Within PBEsol, In2O3 in Pbcn (+3% biaxial strain in the (001) plane) (remark: without LO-TO splitting) is found to have an ω_max(Γ) of 596 1/cm. Experiment gives In2O3 (Ia-3) a highest zone-centre phonon of 636 cm⁻¹ (at 10 K, by Raman spectroscopy, on a single crystal).
monoclinic Pb2Sn2Se2STe in Cm was studied in r²SCAN+rVV10, where its formation energy per atom equals -0.51 eV per atom.
Within HSE06+D3(BJ), monoclinic AsNS2F6 in C2/m (at 0.5 gigapascals) (remark: without LO-TO splitting) is found to have an ω_max(Γ) of 1576 1/cm.
Within r2SCAN, B2NP in P-4m2 (+1.2% biaxial strain in the (110) plane) is found to have a volume of 8.8 Å³/atom.
Within HSE06+D3(BJ), AuAlSSe in Pm is found to have a theoretical bandgap energy of 0.55 eV.
orthorhombic B5N4As in Imm2 was studied in RPA@r²SCAN, where its formation energy per atom equals -0.57 eV per atom.
Within PBEsol, Zr2Cu2GaAl in P-6m2 is found to have a bulk modulus B0 of 130 GPa.
Within HSE06, orthorhombic CaZr2SeO8 in Cmmm is found to have a ρ of 4.957 g cm⁻³, a mean nearest-neighbour distance of 1.902 Å, a lattice parameter a of 6.549 Å, a unit-cell edge length b of 6.764 Å, a unit-cell edge length c of 6.497 Å and a mean Se-site bond distance (CN = 6) of 1.798 Å.
Within PBEsol, Pt2Mo-type VNi2 in Immm (-1.6% biaxial strain in the (001) plane) is found to have a near-Fermi-level density of states (DOS, window half-width ≈ 0.2 eV) of 0.799 states/eV per atom, an avg. Fermi velocity vF of 3.649 10⁵ m/s, a ΔE vs. the undeformed cell of 8.190 meV per atom and an average in-plane stress (tensile positive) of -7.760 GPa.
3R-tungsten(IV) selenide (-0.5% (0001) biaxial strain) was studied in RS-DDH, where its theoretical bandgap energy equals 1.45 eV. In experiments on unstrained WSe2 (P63/mmc), the band gap is 1.23 eV.
Within HSE06, L12 TiRh3 is found to have a near-Fermi-level density of states (DOS, window half-width ≈ 0.2 eV) of 0.595 states/eV per atom and an avg. Fermi velocity vF of 5.616 10⁵ m/s.
BaSr in Fd-3m was studied in HSE06, where its volume equals 61.7 Å³/atom.
tetragonal GaAl4Sb5 in I-4m2 was studied in MACE-MPA-0 (machine-learned potential), where its bulk modulus B0 equals 53 GPa.
orthorhombic TaNbNi in Ima2 was studied in HSE06 (remark: doubtful: it includes the strain energy of another functional's geometry), where its formation energy per atom equals -0.17 eV per atom.
rhombohedral PbSn4Se5 in R-3m was studied in r2SCAN, where its ρ equals 6.458 g cm⁻³, its mean nearest-neighbour distance equals 3.017 Å, its lattice parameter a equals 4.277 Å, its unit-cell edge length c equals 52.43 Å and its mean Se-site bond distance (CN = 6) equals 3.025 Å.
Within r²SCAN+D3(BJ)-ATM, Mg2TiZn6 in P6/mmm is found to have a formation energy per atom of -0.14 eV per atom.
Within PET-OMAD-S (machine-learned potential), tetragonal Ta4Au in I4/m is found to have a Hill shear modulus of 56.09 GPa, a Young's modulus E in the Hill approximation of 153.1 GPa, a second-order elastic constant C11 of 256.6 GPa, a second-order elastic constant C12 of 141.2 GPa, a second-order elastic constant C13 of 170.9 GPa and a second-order elastic constant C33 of 221.9 GPa.
tetragonal Cd2SnGeN4 in I-4 was studied in r2SCAN, where its electron band mass equals 0.07 m0.
tetragonal Ti2N2S in I4/mmm was studied in PBEsol (remark: without LO-TO splitting), where its ω_max(Γ) equals 652 1/cm.
CuAu-type copper thiogallate was studied in OFR2, where its harmonic mean of the directional hole effective masses equals 0.359 m0. Experiment gives CuGaS2 (I-42d) a hole mass of 0.69 m_e (single crystal, Hall-effect analysis).
tetragonal MnCoAl in P4/nmm was studied in PBEsol+DMFT, where its theoretical bandgap energy equals 0.00 eV.
rhombohedral LiSiNO in R3m was studied in SevenNet-l3i5 (machine-learned potential), where its frequency of the lowest Γ-point optical mode (negative values denote imaginary frequencies) equals 230.4 1/cm.
Within PET-OMAD-S (machine-learned potential), orthorhombic Zn3Cd2In2S8 in F222 is found to have a formation energy per atom of -0.67 eV per atom.
Zn2SeTe in I-42d was studied in TASK, where its electron band mass equals 0.15 m0.